Calculated properties

r²SCAN run on CrFe2Ir9 (space group P-3m1, trigonal) finished: mass density = 18.98 g cm⁻³, mean nearest-neighbour distance = 2.684 Å, cell length a = 5.388 Å, c-axis length = 6.590 Å, mean interatomic distance between iron and its 12 nearest neighbouring atoms = 2.695 Å, mean interatomic distance between chromium and its 12 nearest neighbouring atoms = 2.687 Å
GGA-PBEsol run on YCuRh2C (space group P4/mmm) finished: enthalpy of formation = -0.2 eV per atom
r²SCAN run on ordered Rb0.5Cs0.25K0.25AgS (space group C2/m, monoclinic), +2% equibiaxial strain in (100) finished: atomic volume = 28 A^3/atom
SCAN run on GaAl2N3 (space group P63mc) finished: theoretical E_gap = 3.7 eV [experiment: GaAl2N3 (alloy, P63mc): band gap = 4.87 eV (film, optical transmittance and reflectance)]